crystal & symmetry & case & functional & remark & volume per atom [Å^3/atom] & measured \\
\hline
FeCo$_{2}$PdN & P4/mmm, #123 & - & HSE06 & - & 11.5 & - \\
LaHg$_{3}$Al & I4mm, #107 & - & LDA & - & 22.8 & - \\
HfZn2Ge & P4/mmm & - & r2SCAN & - & 16.1 & - \\
ordered In$_{0.5}$Al$_{0.5}$P & P-4m2, #115 & (100) plane strained biaxially by -1.5% & GFN1-xTB (tight binding) & - & 23.4 & - \\
ZrVAl$_{2}$ & P4/mmm, #123 & - & MACE-MPA-0 (machine-learned potential) & - & 16.7 & - \\
Hg5S3Se2 & R3m & - & Stillinger-Weber (force field) & - & 26.3 & - \\
ordered Mg$_{0.5}$Cd$_{0.5}$SiSb$_{2}$ & I-4, #82 & - & HSE06 & - & 30.1 & - \\
ZnN$_{6}$ & P2$_{1}$/c, #14 & (100) plane strained biaxially by +0.5% & rVV10 & - & 14.0 & - \\
GeO$_{2}$ (germanium dioxide) & I-42d, #122 & - & r2SCAN & - & 16.0 & GeO2 (P42/mnm): volume 9.26 Å³/atom (diffraction) \\
BaAlAu$_{2}$Zn & I-4m2, #119 & - & LDA & - & 21.4 & - \\
monteponite (cadmium oxide) & - & (001) plane strained biaxially by +1.6% & HISS & - & 13.0 & unstrained CdO (Fm-3m): volume 12.95 Å³/atom (diffraction) \\
ordered BaCaSi$_{0.5}$Ge$_{0.5}$S$_{4}$ & Pm, #6 & - & PBEsol & - & 24.3 & - \\
TiNbIr$_{6}$ & P4/mmm, #123 & - & r2SCAN+SOC & - & 14.5 & - \\
Pb$_{5}$CdSe$_{3}$Te$_{3}$ & P3m1, #156 & - & PBEsol0 & - & 29.5 & - \\
ordered Ga$_{0.5}$In$_{0.5}$S & R3m, #160 & - & PBEsol & doubtful: it relaxed to a cell whose proportions differ from the given one's by over 8% & 19.9 & - \\
BaO$_{2}$ (barium peroxide) & Immm, #71 & - & vdW-DF3-opt1 & - & 18.1 & BaO2 (I4/mmm): volume 16.33 Å³/atom (diffraction) \\
2H-Si$_{0.5}$Ge$_{0.5}$ & - & under 1 GPa pressure & WC & - & 21.2 & - \\
KMgCuS$_{2}$ & P2/c, #13 & under 1.5 GPa pressure & PBEsol & - & 21.6 & - \\
HfCuPd$_{3}$Zn & R3m, #160 & - & HSE03+SOC & - & 15.8 & - \\
ordered K$_{0.5}$Na$_{0.5}$MgGe$_{2}$O$_{5}$F & C2/m, #12 & - & PBEsol & - & 13.6 & - \\
stolzite (lead tungstate) & - & - & PET-OMat-S (machine-learned potential) & - & 15.8 & volume 14.99 Å³/atom (290 K, diffraction) \\
cubic titanium dioxide & Fm-3m, #225 & - & PET-OMat-S (machine-learned potential) & - & 9.4 & TiO2 (P42/mnm): volume 10.39 Å³/atom (300 K, diffraction) \\
ordered PbSe$_{0.5}$S$_{0.25}$Te$_{0.25}$ & Pm, #6 & - & mBEEF & - & 36.8 & - \\
CdGaSbSe & R3m, #160 & (0001) plane strained biaxially by -3% & PET-OMAD-S (machine-learned potential) & - & 27.2 & - \\
stannite Cu$_{2}$CdSiTe$_{4}$ & I-42m, #121 & - & PET-OMAD-S (machine-learned potential) & - & 27.5 & - \\
PbN3Cl & P21/m & - & r2SCAN & - & 17.2 & - \\
Pd$_{5}$InP & P4/mmm, #123 & - & r2SCAN+rVV10 & - & 15.3 & - \\
LiCdCl$_{3}$ & Pm-3m, #221 & - & r2SCAN & - & 27.4 & - \\
Y$_{3}$Rh$_{2}$In & P4/mmm, #123 & - & r2SCAN+SOC & - & 22.2 & - \\
NaIrSe2 & R-3m & - & r2SCAN+rVV10 & - & 20.1 & - \\
ScTiCo4Al2 & P4/mmm & - & r2SCAN+rVV10 & - & 12.5 & - \\
PbTe (lead telluride) & P6$_{3}$/mmc, #194 & - & PBEsol & - & 41.5 & PbTe (Fm-3m): volume 29.18 Å³/atom (diffraction) \\